1. GSO (Gd2SiO5), samarium at the gadolinium position (Sm_Gd) (9-fold site), 1 in every 8 substituted: PBEsol lattice constant a 9.120 Å, lattice constant b 7.013 Å, lattice constant c 6.721 Å, mean distance from the doped site to its 9 nearest neighbours 2.489 Å, change in volume per atom 0.338 %
2. Sc4YMgSe8 [R3m]: r2SCAN lattice constant a 7.960 Å, lattice constant c 19.79 Å
3. ZnRuMnV [F-43m], nickel at the ruthenium position (Ni_Ru), 1 in every 8 substituted: PBEsol (remark: doubtful) lattice constant a 5.851 Å, mean distance from the doped site to its 8 nearest neighbours 2.522 Å, change in volume per atom -0.924 %
4. Nb5Ba2O9 [P4/mmm], iron at the niobium position (Fe_Nb) (4-fold site), 1 in every 10 substituted: r2SCAN lattice constant a 4.156 Å, lattice constant c 12.21 Å, mean distance from the doped site to its 4 nearest neighbours 2.072 Å, change in volume per atom -1.403 %
5. SnIn3AuSb [Pmm2]: r2SCAN (remark: doubtful: the k-mesh, or the interpolation on it, may be too coarse) lattice constant a 4.685 Å, lattice constant b 4.769 Å, lattice constant c 7.437 Å
6. AuK4Cl3 [Pm-3m], sulfur at the chlorine position (S_Cl), 1 in every 12 substituted: r2SCAN lattice constant a 6.405 Å, mean distance from the doped site to its 6 nearest neighbours 3.240 Å, change in volume per atom 0.465 %
7. Cu3AgRu2 [Pm]: PBEsol lattice constant a 2.507 Å, lattice constant b 4.435 Å, lattice constant c 7.208 Å, density 10.54 g/cm³, mean distance to the nearest neighbour 2.507 Å, mean distance from Cu to its 12 nearest neighbours 2.641 Å
8. CdAgKSe2 [P-1]: HSE06 lattice constant a 5.937 Å, lattice constant b 7.150 Å, lattice constant c 7.383 Å
9. FeNi2GeO6 [R3], Si substituting for Ge, 1 in 4: r2SCAN lattice constant a 4.917 Å, lattice constant c 13.49 Å, mean distance from the doped site to its 6 nearest neighbours 1.804 Å, change in volume per atom -1.088 %
10. CdMgSTe [R3m], aluminum at the cadmium position (Al_Cd) (next to 1 S and 3 Te), 1 in every 8 substituted: r2SCAN lattice constant a 4.339 Å, lattice constant c 42.55 Å, mean distance from the doped site to its 4 nearest neighbours 2.542 Å, change in volume per atom -0.273 %
11. Ti2ZrN3 [P-3m1], bismuth at the zirconium position (Bi_Zr), 1 in every 8 substituted: r2SCAN lattice constant a 3.095 Å, lattice constant c 15.20 Å, mean distance from the doped site to its 6 nearest neighbours 2.372 Å, change in volume per atom 1.600 %
12. La3Rh2AgIn3 [P-62m]: r2SCAN lattice constant a 7.657 Å, lattice constant c 4.247 Å, density 8.277 g/cm³, mean distance to the nearest neighbour 2.963 Å, shortest distance between two atoms 2.865 Å
13. RuV8 [I4/mmm], niobium at the vanadium position (Nb_V) (next to 2 Ru and 6 V), 1 in every 24 substituted: r2SCAN lattice constant a 8.989 Å, lattice constant c 2.983 Å, mean distance from the doped site to its 8 nearest neighbours 2.645 Å, change in volume per atom 1.457 %
14. TaPd [P4/nmm], Ti substituting for Pd, 1 in 16: r2SCAN lattice constant a 3.286 Å, lattice constant c 6.094 Å, mean distance from the doped site to its 14 nearest neighbours 2.952 Å, change in volume per atom 0.374 %
15. defect antifluorite CoLi6O4, sodium at the lithium position (Na_Li) (site 2 of 2), 1 in every 24 substituted: HSE06 lattice constant a 6.536 Å, lattice constant c 4.653 Å, mean distance from the doped site to its 4 nearest neighbours 2.219 Å, change in volume per atom 2.038 %
16. CdCaBaSb2 [Cmc21]: r2SCAN lattice constant a 4.752 Å, lattice constant b 18.84 Å, lattice constant c 7.479 Å
17. Ta3Sn [Pm-3n], Be substituting for Sn, 6.25% Be: r2SCAN lattice constant a 5.282 Å, mean distance from the doped site to its 12 nearest neighbours 2.835 Å, change in volume per atom -0.740 %
18. Sn3O4 [P21/c], cadmium at the tin position (Cd_Sn) (6-fold site), 1 in every 12 substituted: r²SCAN+rVV10 lattice constant a 7.898 Å, lattice constant b 4.717 Å, lattice constant c 5.958 Å, mean distance from the doped site to its 6 nearest neighbours 2.267 Å, change in volume per atom -2.153 %
19. LaCuGa3 [I4mm]: r2SCAN lattice constant a 4.284 Å, lattice constant c 10.39 Å, density 7.171 g/cm³, mean distance to the nearest neighbour 2.585 Å, shortest distance between two atoms 2.413 Å [measured: a = 4.284, c = 10.448 Å (293 K, diffraction)]
20. Ga2Pt2Ba [I4/mmm], strontium at the barium position (Sr_Ba), 1 in every 5 substituted: r2SCAN lattice constant a 4.382 Å, lattice constant c 11.00 Å, mean distance from the doped site to its 16 nearest neighbours 3.452 Å, change in volume per atom -1.279 %
21. CdBa2Se3 [Pnma], bismuth at the cadmium position (Bi_Cd), 1 in every 8 substituted: r2SCAN lattice constant a 9.368 Å, lattice constant b 4.566 Å, lattice constant c 18.03 Å, mean distance from the doped site to its 4 nearest neighbours 2.867 Å, change in volume per atom 1.366 %
22. stannite Cu2HgSiTe4 [I-42m], Pd substituting for Cu, 1 in 8: r2SCAN lattice constant a 6.141 Å, lattice constant c 11.94 Å, mean distance from the doped site to its 4 nearest neighbours 2.621 Å, change in volume per atom 0.465 %
23. NdTiGe [P4/nmm]: PBEsol lattice constant a 4.058 Å, lattice constant c 7.801 Å, density 6.846 g/cm³, mean distance to the nearest neighbour 2.793 Å, shortest distance between two atoms 2.678 Å [measured: a = 4.114, c = 7.857 Å (powder X-ray diffraction)]
24. Ba3SiO5 [I4/mcm], manganese at the silicon position (Mn_Si), 1 in every 4 substituted: r2SCAN lattice constant a 7.279 Å, lattice constant c 11.44 Å, mean distance from the doped site to its 4 nearest neighbours 1.763 Å, change in volume per atom 0.926 %
25. NiPdGe [P4/nmm], tin at the germanium position (Sn_Ge), 1 in every 8 substituted: r2SCAN lattice constant a 3.633 Å, lattice constant c 6.273 Å, mean distance from the doped site to its 9 nearest neighbours 2.614 Å, change in volume per atom 2.255 %
26. delta′-Ti2N [I41/amd], germanium at the titanium position (Ge_Ti), 1 in every 20 substituted: r2SCAN lattice constant a 4.134 Å, lattice constant c 8.899 Å, mean distance from the doped site to its 3 nearest neighbours 2.436 Å, change in volume per atom 0.796 %
27. Sn3Sr9O2 [P-3m1]: HSE06 lattice constant a 7.392 Å, lattice constant c 9.060 Å
28. K5HBr4 [I4/mmm]: r2SCAN lattice constant a 4.617 Å, lattice constant c 32.24 Å, density 2.494 g/cm³, mean distance to the nearest neighbour 3.154 Å, shortest distance between two atoms 2.989 Å
29. CdPb3S2Te2 [Pm], indium at the lead position (In_Pb) (site 3 of 3), 16.7% In-doped: r2SCAN lattice constant a 7.411 Å, lattice constant b 4.396 Å, lattice constant c 7.598 Å, mean distance from the doped site to its 6 nearest neighbours 3.084 Å, change in volume per atom -0.530 %
30. InPt [Pm-3m]: r2SCAN lattice constant a 3.283 Å, density 14.55 g/cm³, mean distance to the nearest neighbour 2.843 Å, mean distance from Pt to its 8 nearest neighbours 2.843 Å
31. Ga7AlAs8 [P3m1], Sn substituting for Ga (site 2 of 7), 1 in 21: r2SCAN lattice constant a 4.024 Å, lattice constant c 26.38 Å, mean distance from the doped site to its 4 nearest neighbours 2.644 Å, change in volume per atom 1.565 %
32. In3Rh2Sc3 [P-62m], zinc at the indium position (Zn_In), 1 in every 9 substituted: r2SCAN lattice constant a 7.424 Å, lattice constant c 3.260 Å, mean distance from the doped site to its 12 nearest neighbours 3.060 Å, change in volume per atom -1.178 %